Calculated properties

PbSiP2 (I-42d) | r²SCAN+SOC | mean atomic volume: 22.7 Å³ per atom
CoAg2GeSe4 (Pmn21) | SevenNet-0 (machine-learned potential) (remark: not the ground state) | mean atomic volume: 24.7 Å³ per atom
SOCl2 (P21/c), at 1 GPa | rev-vdW-DF2 | mean atomic volume: 21.5 Å³ per atom
Al3TiTa4 (Fmmm) | DFT (PBEsol) | mean atomic volume: 16.6 Å³ per atom
InAu6Sr2 (Fm-3m), external pressure of 2 GPa | PET-MAD-S 1.6 (machine-learned potential) | mean atomic volume: 23.3 Å³ per atom
IrSeF (P3m1) | SCAN+rVV10 | mean atomic volume: 16.4 Å³ per atom
Cd2GeSe4 (Aem2) | DFT (PBEsol) (remark: doubtful: it relaxed to a cell whose proportions differ from the given one's by over 8%) | mean atomic volume: 26.1 Å³ per atom
Sc4ZnAs4S (R3m), uniaxially strained by -1% along [11-20] | MACE-MPA-0+D3(BJ) (machine-learned potential) | mean atomic volume: 26.7 Å³ per atom
Al2Au6Ni3Ir (P3m1) | DFT (PBEsol) | mean atomic volume: 15.5 Å³ per atom
CF5NS2 (P-1), at 4.5 GPa | HSE06+D3 | mean atomic volume: 12.3 Å³ per atom; vs lab value: CF5NS2 (P-1) at ambient pressure: volume 15.72 Å³/atom (diffraction)
Pb2STe (I-42d) | DFT (PBEsol) | mean atomic volume: 40.1 Å³ per atom
AuCa2O2Cl (R-3m), ε_biax = +1% in the (0001) plane | MACE-MPA-0+D3(BJ) (machine-learned potential) | mean atomic volume: 19.1 Å³ per atom
epsilon-InSe, uniaxially strained by +2.4% along [11-20] | MACE-MPA-0+D3(BJ) (machine-learned potential) | mean atomic volume: 30.5 Å³ per atom
HgLi2SiS3Se (P1) | HSE06 hybrid DFT | mean atomic volume: 21.7 Å³ per atom
BiInPdNi3 (P-6m2) | r2SCAN meta-GGA | mean atomic volume: 15.5 Å³ per atom
Mn3Si (Fm-3m) | DFT (PBEsol) (remark: doubtful) | mean atomic volume: 10.8 Å³ per atom; vs lab value: volume 11.67 Å³/atom (diffraction)
HgCdSe2 (P-4m2) | PBEsol+U | mean atomic volume: 28.4 Å³ per atom
antiperovskite InTi3N, ε_biax = +2.4% in the (111) plane | DFT (PBEsol) | mean atomic volume: 14.6 Å³ per atom
LaIrSbO6 (P312), -3% biaxial strain in the (0001) plane | DFT (PBEsol) | mean atomic volume: 13.6 Å³ per atom
Sn2ZrHf5Ge (Amm2) | DFT (PBEsol) | mean atomic volume: 20.8 Å³ per atom
MgRb2IBr3 (Immm), external pressure of 3 GPa | r2SCAN meta-GGA | mean atomic volume: 33.2 Å³ per atom
SnGe4Se3Te2 (I4mm), ε_biax = +2% in the (110) plane | MACE-MPA-0 (machine-learned potential) | mean atomic volume: 27.1 Å³ per atom
Ge2Si2C (Imm2), ε_biax = -1.2% in the (100) plane | GFN1-xTB (tight binding) | mean atomic volume: 18.1 Å³ per atom
Mg4AuCu2Ga (R-3m) | MACE-MPA-0 (machine-learned potential) | mean atomic volume: 17.0 Å³ per atom
Ir6Ti2B (Fm-3m) | PET-OMat-S (machine-learned potential) | mean atomic volume: 14.0 Å³ per atom
ZnPd3Lu2Si4 (P-4m2) | DFT-LDA | mean atomic volume: 15.9 Å³ per atom
Pb3SnCd2Te6 (P-3m1), P-3m1 order with 0% unlike pairs | HSE06 hybrid DFT | mean atomic volume: 31.9 Å³ per atom
Pb2Sr3O7 (Cmcm) | SevenNet-0 (machine-learned potential) | mean atomic volume: 16.2 Å³ per atom
ZnNiLa2O6 (C2/m) | vdW-DF3-opt2 | mean atomic volume: 11.6 Å³ per atom
BiGa2Sb (P-4m2), ordered P-4m2 structure with 17% unlike-atom pairs | PET-MAD-S 1.6 (machine-learned potential) | mean atomic volume: 30.5 Å³ per atom
Fe5B2 (Cmmm) | DFT (PBEsol) | mean atomic volume: 9.3 Å³ per atom
C8H6S2 (P21/c) | HSE06+D3(BJ) | mean atomic volume: 11.5 Å³ per atom; vs lab value: volume 11.85 Å³/atom (173 K, diffraction)